DFT results

r²SCAN run on WZn2O4 [Imm2] finished: net spin moment = 0.00 μ_B/atom
HSEsol run on Cd4TeS3 [Pmn21] finished: net spin moment = 0.00 μ_B/atom
r2SCAN+rVV10 run on In4Ba3O9 [R32] finished: net spin moment = 0.00 μ_B/atom
r2SCAN+rVV10 run on BiAgP2S6 [P-1] finished: net spin moment = 0.00 μ_B/atom
r2SCAN+rVV10 run on K4GeSe4 [Pnma] finished: net spin moment = 0.00 μ_B/atom
r²SCAN run on MnNaSb [P4/nmm] finished: net spin moment = 0.00 μ_B/atom
r²SCAN run on PtHf6C4 [Cmcm] finished: net spin moment = 0.00 μ_B/atom
r²SCAN run on wurtz-stannite GaCd2AgS4 finished: net spin moment = 0.00 μ_B/atom
HSE06 run on orthorhombic CdP2 finished: net spin moment = 0.00 μ_B/atom
r2SCAN+U run on Li2Ti3O6 [Fdd2] finished: net spin moment = 0.18 μ_B/atom
r²SCAN run on Ga6PdBa [P4/mmm] finished: net spin moment = 0.00 μ_B/atom
r2SCAN+rVV10 run on L12 Pt3Cr (remark: the magnetic order is undecided) finished: net spin moment = 0.73 μ_B/atom [experiment: net moment = 0.63 μB/atom (from the magnetisation, on an annealed alloy)]
r²SCAN run on Hf5LuSi4 [Amm2] finished: net spin moment = 0.00 μ_B/atom
HSE06 run on HgIn4As4Se [R3m] finished: net spin moment = 0.00 μ_B/atom
r2SCAN+rVV10 run on MgBa4 [I4/mmm] finished: net spin moment = 0.00 μ_B/atom
r²SCAN run on Mo2Bi3AsO12 [P1] finished: net spin moment = 0.00 μ_B/atom
r2SCAN+rVV10 run on PbTlPS4 [Pnma] finished: net spin moment = 0.00 μ_B/atom
r²SCAN run on PbYbLi [P-6m2] finished: net spin moment = 0.00 μ_B/atom
r2SCAN+rVV10 run on Bi6PbO12 [R-3] (remark: the magnetic order is undecided) finished: net spin moment = 0.10 μ_B/atom
r²SCAN run on WSi [Cmcm] finished: net spin moment = 0.00 μ_B/atom
r2SCAN+rVV10 run on Fe2Zn [P-3m1] finished: net spin moment = 1.57 μ_B/atom
r²SCAN run on AlCuNi [P4mm] finished: net spin moment = 0.00 μ_B/atom
r2SCAN+U run on CrErO4 [I41/amd] (remark: 4f moments left out) finished: net spin moment = 0.17 μ_B/atom
r2SCAN+rVV10 run on Sc5GeSe5 [C2/m] finished: net spin moment = 0.00 μ_B/atom
HSE06 run on HfC2N4 [Pbcn] finished: net spin moment = 0.00 μ_B/atom
HSE06 run on SnLi2TeO6 [Pnn2] finished: net spin moment = 0.00 μ_B/atom
HSE06 run on ScCa2SbO6 [P21/c] finished: net spin moment = 0.00 μ_B/atom
r²SCAN run on ZrScGe4 [Pmmn] finished: net spin moment = 0.00 μ_B/atom
r2SCAN+rVV10 run on Cd2Ge2As3P [C2] finished: net spin moment = 0.00 μ_B/atom
r²SCAN run on Sn4Mg7La3 [C2/m] finished: net spin moment = 0.00 μ_B/atom
HSE06 run on HgTlO [C2/m] finished: net spin moment = 0.00 μ_B/atom
r²SCAN run on BaSrAuN [Cmcm] finished: net spin moment = 0.00 μ_B/atom